We ran HSE06@PBE on the (100) surface of Cd3SeS2 (Imm2) (4.2 Å film) and found that its computed bandgap energy is 2.92 eV.
When the (111) surface of Ag (4.7 Å film) is calculated with PBE+D3(BJ), the computed bandgap energy is 0.00 eV. Experiment gives bulk Ag (Fm-3m) a band gap of 0 eV (a metal, no gap).
We ran DFT (r2SCAN) on the (110) surface of EuS (Fm-3m) (6.1 Å film) and found that its computed bandgap energy is 0.00 eV. In the lab, bulk EuS (NaCl type, Fm-3m) shows a band gap of 1.7 eV.
When tetragonal Rb4SeS (P4/mmm, tetragonal) is calculated with DFT (r2SCAN), the computed bandgap energy is 2.20 eV.
When orthorhombic Al4N3As (Amm2, orthorhombic) is calculated with HSE03, the computed bandgap energy is 0.00 eV.
We ran DFT-PBE on monoclinic Zr4CN3 (C2/m, monoclinic) and found that its computed bandgap energy is 0.00 eV.
We ran AM05 on the (11-20) surface of hexagonal WO3 (P6/mmm) (12.4 Å film) and found that its computed bandgap energy is 0.56 eV. As measured, WO3 (hexagonal, P6/mmm) has an optical gap of 3.17 eV (nanostructure, hydrothermal nanosheet film grown with 20% ethanol, UV-Vis Tauc plot).
We ran WC on the (11-20) surface of rhombohedral HgZrS3 (R-3c, rhombohedral) (6.6 Å film) and found that its computed bandgap energy is 0.68 eV.
When the (110) surface of MgZnO2 (P4/mmm) (8.5 Å film) is calculated with DFT-PBE, the computed bandgap energy is 1.32 eV. Experimentally, Mg0.5Zn0.5O (alloy) has a band gap of 4.5 eV (film, metastable solid solution).
When β-Ga2Se3 (Cc) is calculated with HSE06@PBE, the computed bandgap energy is 1.95 eV. In experiments on Ga2Se3 (Cc), the band gap is 2.04 eV (β, 77 K, indirect, electroabsorption).
When InGaBAlP4 (Pm) is calculated with DFT (LDA), the computed bandgap energy is 0.60 eV.
When Al4SbAs3 (P-43m) is calculated with hybrid DFT (HSE06), the computed bandgap energy is 1.40 eV.
When the (11-20) surface of CuPt-type InAlP2 (6.1 Å film) is calculated with HSE06@PBE, the computed bandgap energy is 1.30 eV. As measured, In0.5Al0.5P (zincblende random alloy, F-43m) has a smallest direct gap of 2.6 eV (film, low-temperature optical absorption).
When the (010) surface of wolframite-type InVO4 (5.7 Å film) is calculated with DFT-PBE, the computed bandgap energy is 1.98 eV.
We ran PBE+D3(BJ) on a (110)-oriented film of GaP (about 10 Å thick, with Sb for the outermost P) and found that its computed bandgap energy is 0.00 eV.
We ran HSE06@PBE on tetragonal HfO2 and found that its computed bandgap energy is 6.46 eV. Measurements on HfO2 (amorphous) find a band gap of 5.7 eV (electron energy loss spectroscopy).